First-principles data

Task: estimate the HSE06 + spin-orbit coupling result for p-type carriers in orthorhombic ordered HgTe0.75Se0.25 (Pmn21).
Answer: thermoelectric power at 600 K and a carrier density of 1e+18 cm⁻³ -66 μV/K, thermoelectric power at 600 K and a carrier density of 1e+19 cm⁻³ 44 μV/K, thermoelectric power at 600 K and a carrier density of 1e+20 cm⁻³ 149 μV/K and thermoelectric power at 600 K and a carrier density of 1e+21 cm⁻³ 45 μV/K

Task: estimate the r²SCAN result for Zn2Te3O8 (C2/c).
Answer: ΔEf -1.28 eV per atom
When it is measured, the formation enthalpy is -1722 kJ/mol, or -1.373 eV/atom (powder, 298.15 K, acid-solution calorimetry in 5 N HCl).

Q: What does r2SCAN + spin-orbit coupling give for p-type carriers in cubic tungstia (Im-3) (remark: The undoped crystal's own electrons and holes change the coefficient by 10 μV/K or more up to 10¹⁹ per cm³ at 900 K, and the second set's often at heavier doping and lower temperature too. Those values, of which some even have their sign reversed, hang on the gap, and on giving electrons and holes the same relaxation time. r2SCAN usually makes a gap too narrow. HSE06 gives these bands a gap of 1.89 eV)?
A: The maximum PF/τ at 300 K is 36 ×10¹⁰ W/(m K² s), the maximum PF/τ at 600 K is 57 ×10¹⁰ W/(m K² s) and the maximum PF/τ at 900 K is 71 ×10¹⁰ W/(m K² s).

Q: What does r2SCAN+rVV10 give for rhombohedral indium(II) sulfide (R-3m) (calculated at 600 K)?
A: The median phonon group velocity (heat-carrying modes, minimum-κ direction) is 1.1 km s⁻¹ and the median heat-carrier lifetime in the least thermally conductive direction is 42 ps.

Task: estimate the r²SCAN result for paraelectric lithium metatantalate.
Answer: Li–O nearest-neighbor distance 1.96 Å and Ta–O nearest-neighbor distance 1.98 Å

Task: estimate the r2SCAN + spin-orbit coupling result for p-type carriers in hexagonal silicon(IV) oxide (P6222).
Answer: thermoelectric power at 900 K and a carrier density of 1e+18 cm⁻³ 877 μV/K, thermoelectric power at 900 K and a carrier density of 1e+19 cm⁻³ 679 μV/K, thermoelectric power at 900 K and a carrier density of 1e+20 cm⁻³ 480 μV/K and thermoelectric power at 900 K and a carrier density of 1e+21 cm⁻³ 281 μV/K

Q: What does HSE06 + spin-orbit coupling give for p-type carriers in rhombohedral AuInO2 (gold indium oxide) (R-3m)?
A: The thermoelectric power at 900 K and a carrier density of 1e+18 cm⁻³ is 435 μV/K, the thermoelectric power at 900 K and a carrier density of 1e+19 cm⁻³ is 605 μV/K, the thermoelectric power at 900 K and a carrier density of 1e+20 cm⁻³ is 414 μV/K and the thermoelectric power at 900 K and a carrier density of 1e+21 cm⁻³ is 220 μV/K.

Q: What does r2SCAN and HSE06 give for monoclinic Ba1 Cr1 O6 Se1 (C2)?
A: The ν of the strongest IR band is 416 1/cm, the intensity of the strongest infrared line is 1237 km/mol, the IR intensity summed over all modes is 6611 km/mol and the highest infrared-active longitudinal optical mode frequency is 761 1/cm.